Calculated properties

When Zn₅CaO₆ (space group P31m) is calculated with r²SCAN, the V/N is 12.6 Å3/atom.

When Sc₄Ni₃Mg (space group Im3̄m) is calculated with GGA-PBEsol, the V/N is 16.6 Å3/atom.

We ran r²SCAN on LaSr₂LiSe₄ (space group P2/m) and found that its V/N is 28.8 Å3/atom.

When Ba3MgTe4 (space group Pm-3m) is calculated with HSE, the V/N is 40.3 Å3/atom.

We ran BLYP on ZnAuRuV (space group F4̄3m) and found that its V/N is 15.6 Å3/atom.

We ran r²SCAN on Co2AlGe2 (space group P-3m1) (-1% biaxial strain in the (0001) plane) and found that its V/N is 13.0 Å3/atom.

When Sc4HfTiIr6 (space group C2/m) (-0.5% biaxial strain in the (100) plane) is calculated with HSEsol, the V/N is 15.9 Å3/atom.

We ran PET-OMAD-S+D3(BJ) (machine-learned potential) on ZnMg₃O₄ (space group Pmmm) (uniaxial [010] strain of -1%) and found that its V/N is 9.2 Å3/atom.

When As (space group C2/m) is calculated with HSE06+D3(BJ), the V/N is 20.2 Å3/atom. Measurements on As (R-3m) find a volume of 21.30 Å³/atom (4 K, diffraction).

We ran HSE on InRh₃ (space group Pm3̄m) and found that its V/N is 14.9 Å3/atom.

When Ga₂Se₂Te (space group I4₁md) (uniaxial [001] strain of -1%) is calculated with HSEsol, the V/N is 27.9 Å3/atom. In the lab, unstrained Ga2Se2Te (I41md) shows a volume of 28.26 Å³/atom (diffraction).

We ran GGA-PBEsol on NaK₃Cs₂H₄F₂ (space group C2) (biaxial ε_∥ = +1%, (001) plane) and found that its V/N is 23.0 Å3/atom.

When Ti2Rh2Co3Ni (space group Fmmm) is calculated with MACE-MPA-0 (machine-learned potential), the V/N is 12.7 Å3/atom.

We ran PET-OMAD-S+D3(BJ) (machine-learned potential) on AlGaSc₂N₄ (space group P4/mmm) (at a pressure of 1.5 GPa) and found that its V/N is 9.9 Å3/atom.

We ran r²SCAN on Al₂GaP₃ (space group Cmc2₁) and found that its V/N is 20.5 Å3/atom.

When KTlO2 (space group P-3m1) is calculated with SevenNet-0 (machine-learned potential), the V/N is 16.6 Å3/atom.